First-principles data

Formula  Symmetry  Case  Method  Remark  Mean atomic volume [A^3/atom]  experimental value
rock-salt GeSe  Fm3̄m, No. 225  at 2 GPa  DFT-PBEsol  -  20.8  GeSe (Pnma) at ambient pressure: volume = 22.91 Å³/atom (diffraction)
ferruccite (NaBF₄)  -  -  PBE+D3(BJ)  -  12.1  volume = 12.11 Å³/atom (diffraction)
GaInScN₃  P3m1, No. 156  -0.8% isotropic strain within the (101̄0) plane  PET-OMAD-S (machine-learned potential)  -  10.9  -
Ga4Al2N5P  P3m1  +2.4% biaxial strain in the (0001) plane  PET-OMAD-S (machine-learned potential)  -  12.6  -
Ti₂HfBa₃O₉  Pmm2, No. 25  -  DFT-PBE  -  13.8  -
BiCdBaF  P4/nmm, No. 129  ε_[001] = +1%, uniaxial  PET-MAD-S 1.6 (machine-learned potential)  -  27.1  -
4H-Ge  P6₃/mmc, No. 194  at 6 GPa  GFN1-xTB (tight binding)  -  22.6  Ge (Fd-3m) at ambient pressure: volume = 22.63 Å³/atom (298 K, diffraction)
W₂SeTe₃  Pm, No. 6  ε_[010] = +3%, uniaxial  rev-vdW-DF2  -  25.1  -
SnO2  Fddd  -  rigid-ion Morse (force field)  -  24.1  SnO2 (P42/mnm): volume = 11.91 Å³/atom (diffraction)
Pb₂AlPtLa₂  Imm2, No. 44  -  PET-OMAD-S (machine-learned potential)  -  27.2  -
ZnPbO₂  P4mm, No. 99  ε_[110] = +2.4%, uniaxial  rev-vdW-DF2  -  16.4  -
IrPtGeSi  Pm  -3% biaxial strain in the (001) plane  PET-OMAD-S (machine-learned potential)  -  14.7  -
nickeline (NiAs)  P63/mmc  -  DFT-PBE  -  14.6  volume = 14.07 Å³/atom (diffraction)
FeLiF₄  I4₁/amd, No. 141  at 5 GPa  SevenNet-0 (machine-learned potential)  not the ground state  10.8  -
KCuInS3  Imm2  -  revPBE+D3(BJ)  -  20.7  -
Ni₃PtGe₂Si₂  Pm, No. 6  +3% isotropic strain within the (001) plane  DFT-PBEsol  -  13.6  -
MnP-type FeAs  Pnma, No. 62  +2.4% isotropic strain within the (010) plane  MACE-MPA-0 (machine-learned potential)  -  13.5  unstrained FeAs (Pnma): volume = 13.82 Å³/atom (diffraction)
SrTiGeO5  P21/c  +1.2% biaxial strain in the (001) plane  MACE-MPA-0+D3(BJ) (machine-learned potential)  -  13.1  unstrained SrTiGeO5 (P21/c): volume = 12.75 Å³/atom (diffraction)
CoSb3  Im-3  -  DFT-PBE  -  23.6  volume = 23.05 Å³/atom (diffraction)
NiZrP2  P4/nmm  -  DFT-PBE  -  14.6  -
Mg₂GeHgO₄  R3m, No. 160  -  SevenNet-l3i5 (machine-learned potential)  doubtful: it relaxed to a cell whose proportions differ from the given one's by over 8%  13.0  -
PbLi₂PSb  P4mm, No. 99  -  PET-MAD-S 1.6 (machine-learned potential)  -  23.4  -
marcasite-type FeSe2  Pnnm  -  TPSS  doubtful  16.6  volume = 16.58 Å³/atom (diffraction)
Ta2NbSe2Te4  Cm  -0.75% uniaxial strain along [001]  PBE+D3(BJ)  -  23.4  -